Simulation summary

DFT (r2SCAN) predicts that C40 NbSi2 in #180 has a ΔHf of -0.5 eV/atom. Experimentally, it has a formation enthalpy of -138 kJ/mol, or -0.477 eV/atom (298 K).
RPBE predicts that HfNiSn half-Heusler has an incompressibility of 119 GPa.
MS2 predicts that Cr in Im-3m has a modulus of elasticity in shear (isotropic) of 146 GPa, a polycrystalline elastic modulus E of 333 GPa, a Poisson coefficient ν in the isotropic approximation of 0.143, an elastic stiffness constant C11 of 396 GPa, an elastic stiffness constant C12 of 34.6 GPa and an elastic stiffness constant C13 of 34.6 GPa. When it is measured, the shear modulus is 115 GPa (handbook value), the Young's modulus is 290 GPa (bcc), the Poisson's ratio is 0.21 (polycrystal, 295 K), the C11 is 339.8 GPa (bcc, 298 K) and the C12 is 67.8 GPa (bcc, single crystal, 298 K).
HSE06+D3 predicts that 1T-VSe2 has a ΔHf of -0.9 eV/atom.
B3LYP predicts that Pt in #225 has a local spin moment on Pt of 0.56 μ_B.
OFR2 predicts that NbFeSb in #216 has a total magnetic moment per atom of 0.0 Bohr magnetons per atom.
r2SCAN+D4 gives rocksalt LiBr in #225 an εs of 13. Measurements on it find a static permittivity of 13.2 (NaCl type, infrared reflectivity oscillator fit).
RPBE predicts that perovskite BaSnO3 has a longitudinal wave velocity vl of 5.86 km s⁻¹, a transverse sound velocity of 3.50 km s⁻¹ and a θD of 468 K. When it is measured, the longitudinal speed of sound is 6.373 km/s (polycrystal, 95% dense, ultrasonic pulse-echo), the transverse speed of sound is 3814 m/s, or 3.814 km/s (cubic, ceramic, ultrasonic pulse-echo) and the Debye temperature is 497 K (single crystal, calorimetric, flux-grown, undoped).
DFT (r2SCAN) predicts that cyanospinel K2Zn(CN)4 has an elastic stiffness constant C33 of 26.7 GPa, an elastic stiffness constant C44 of 3.5 GPa and an elastic stiffness constant C66 of 3.5 GPa.
DFT (PBE) gives hashemite (BaCrO4) a cell volume per atom of 16 A^3/atom. Experimentally, BaCrO4 (Pnma) has a volume of 15.38 Å³/atom (diffraction).
DD-RSH-CAM with spin-orbit coupling predicts that Cs2AgSbCl6 double perovskite in Fm-3m (on the r2SCAN+rVV10 structure) has a theoretical minimum vertical gap between the valence and conduction bands of 4.23 eV.
mBJ predicts that AgVO2(IO3)2 in #56 (single point on the r2SCAN geometry) has a theoretical minimum vertical gap between the valence and conduction bands of 1.07 eV.
revTPSS gives L12 FePd3 in Pm-3m a cell volume per atom of 14 A^3/atom.
hybrid DFT (HSE06) predicts that Y3Fe5O12 in Ia-3d (on the r2SCAN+D3 structure) (remark: on the structure from r²SCAN+D3, of the electrons alone, at long wavelengths) has an optical index n of 2.15 and a Δn of 0.000. Measurements on Y3Fe5O12 (Ia-3d) find a refractive index of 2.22 (single crystal, at 1153 nm).
CAM-B3LYP gives BaSrTi2O6 in Fm-3m (on the r2SCAN structure) a theoretical minimum vertical gap between the valence and conduction bands of 6.34 eV. In experiments on BaSrTi2O6 (alloy, Pm-3m), the smallest direct gap is 3.96 eV (film, optical transmittance).
revPBE gives Ca10Ge16B6O51 in Pba2 a theoretical minimum vertical gap between the valence and conduction bands of 2.90 eV.
DFT (PBE) predicts that NiNb2O6 in Pbcn has a total magnetic moment per atom of 0.2 Bohr magnetons per atom.
PBE+U gives orthorhombic Al2W3O12 a cell volume per atom of 16 A^3/atom.
RPBE predicts that TiP-type MoC has an incompressibility of 323 GPa.
optB86b-vdW gives β-GaS in #194 a theoretical band gap of 1.6 eV. When it is measured, the band gap is 2.5 eV.
evGW0 gives NaInSe2 in #166 (single point on the r2SCAN geometry) a theoretical minimum vertical gap between the valence and conduction bands of 2.56 eV.
r2SCANh predicts that BaIrO3 in #221 has an a-axis length of 4.015 Å. In experiments on it, a = 4.101 Å (diffraction).
vdW-DF3-opt2 predicts that defect chalcopyrite CdIn2Te4 in I-4 has an a-axis length of 6.279 Å and a cell parameter along the c axis of 12.520 Å. As measured, it has a = 6.205, c = 12.4 Å (thiogallate).
r2SCAN-L gives rocksalt HfC in #225 an a-axis length of 4.651 Å. Measurements on it find a = 4.635 Å.
RPBE predicts that LiAlO2 in #92 has a longitudinal wave velocity vl of 7.98 km s⁻¹, a transverse sound velocity of 4.61 km s⁻¹ and a θD of 681 K. In the lab, LiAlO2 (phase not stated) shows a Debye temperature of 676 K (calorimetric, low-temperature heat capacity).
r2SCAN+U predicts that Pb2MnO4 in P-421c has a ΔHf of -1.6 eV/atom.
revPBE+D3 predicts that calcite CaCO3 has a modulus of elasticity in shear (isotropic) of 32.2 GPa, a polycrystalline elastic modulus E of 84.6 GPa, a Poisson coefficient ν in the isotropic approximation of 0.313, an elastic stiffness constant C11 of 149 GPa, an elastic stiffness constant C12 of 58.8 GPa and an elastic stiffness constant C13 of 54.1 GPa. Experiment gives CaCO3 (R-3c) a shear modulus of 32 GPa (calcite, 298 K, polycrystalline average), a Young's modulus of 88.3 GPa (polycrystal, pressed powder compact, 8 um particles, extrapolated to zero porosity, beam bending), a Poisson's ratio of 0.31 (calcite, isotropic average), a C11 of 144 GPa (calcite), a C12 of 53.9 GPa (calcite) and a C13 of 53.4 GPa (calcite, single crystal, 298 K).
RPBE gives wakefieldite (CeVO4) a local spin moment on Ce of 0.82 μ_B.
HSEsol gives layered LiCoO2 a cell volume per atom of 8 A^3/atom. As measured, LiCoO2 (R-3m) has a volume of 8.04 Å³/atom (298 K, diffraction).
vdW-DF2 gives LiSrBO3 in P21/c a theoretical minimum vertical gap between the valence and conduction bands of 4.46 eV.
DFT (LDA) predicts that ScSI in Pmmn has an a-axis length of 3.810 Å, a cell parameter along the b axis of 4.995 Å and a cell parameter along the c axis of 8.630 Å.
rev-vdW-DF2 predicts that chalcopyrite AgInS2 in #122 has an a-axis length of 5.892 Å and a cell parameter along the c axis of 11.370 Å. When AgInS2 (I-42d) is measured, a = 5.828, c = 11.19 Å (chalcopyrite, L.T., 298 K).